GW (G0W0 from PBE) predicts that ScCu₂GaO₄ in P3̄m1 has a calculated E_g of 2.41 eV.

PET-OMat-S (machine-learned potential) predicts that 6H-SiC in P6₃mc (input structure: variant 1 in space group P63mc) has a cell volume per atom of 10.5 Å3/atom. Experimentally, it has a volume of 10.36 Å³/atom (6-layer polytype, diffraction).

DFT-PBE predicts that SnGeTi₂O₈ in Pmmm has an electron effective mass of 0.48 m₀.

r2SCAN+rVV10 predicts that Sc2TlBi3 in P-6m2 has an electronic density of states near the Fermi level (within about 0.2 eV) of 0.667 states/eV per atom.